Calculated properties

- GeSiBr in P3̄m1, No. 164: rev-vdW-DF2 calculated band gap 0.51 eV
- BaAl₂Sb₂O₇ in R32, No. 155: r2SCAN+rVV10 calculated band gap 3.69 eV
- BiPo3Te2 in P-3m1: r2SCAN+D4 calculated band gap 0.00 eV
- Be₂GeO₄ in I4̄2d, No. 122: HSE06 calculated band gap 5.90 eV
- CsRbLuGaO₄ in Pca2₁, No. 29: r2SCANh calculated band gap 4.78 eV
- ordered LuI₀.₅Br₂.₅ in F222, No. 22: HSE06 calculated band gap 4.64 eV
- RaLa₂ZnTe₅ in I4/mcm, No. 140: HSE06 calculated band gap 0.89 eV
- Zn₂InAsSe₂ in P3m1, No. 156: DD-r2SCANH with spin-orbit coupling calculated band gap 1.21 eV
- Tl₄Ge₈S₃ in P3̄m1, No. 164: HSE06 calculated band gap 0.69 eV
- VBO₄ in P2/c, No. 13: HSE06 calculated band gap 4.55 eV
- K₅AlO₄ in P2₁/c, No. 14: HSE06 calculated band gap 3.70 eV
- Sn₂Ge in P4₃2₁2, No. 96: HSE06 calculated band gap 0.53 eV
- CsMn₃AuTe₄ in Ima2, No. 46: HSE06 calculated band gap 2.33 eV
- Tl3In3Se2S4 in C2/m: HSE06 calculated band gap 1.06 eV
- Ba₂AuP in I4₁/amd, No. 141: HSE06 calculated band gap 0.96 eV
- Cd4SnAs2Se3 in I-4m2: HSE06 calculated band gap 0.57 eV
- Re₄Os₂Ir in Cmcm, No. 63: r2SCANh calculated band gap 0.00 eV
- brownmillerite Sr₂Fe₂O₅ in Ima2, No. 46: HSE06 calculated band gap 3.26 eV [observed: Sr2Fe2O5 (Ima2): band gap 2.0 eV (film, optical transmission edge)]
- Ruddlesden-Popper Sr₃Hf₂O₇ in Cmc2₁, No. 36: HSE06 calculated band gap 5.84 eV
- Cu₂NiV₂O₈ in P2₁/c, No. 14: HSE06 calculated band gap 3.29 eV
- AlGeP in P3m1, No. 156: r2SCAN calculated band gap 1.00 eV
- Ca₂OBr₂ in Pnma, No. 62: HSE06 calculated band gap 5.26 eV
- LiBeP in P6₃mc, No. 186: HSE06+D3 calculated band gap 2.06 eV
- Nb₄SiBi₂ in I4/mcm, No. 140: r2SCAN+rVV10 calculated band gap 0.00 eV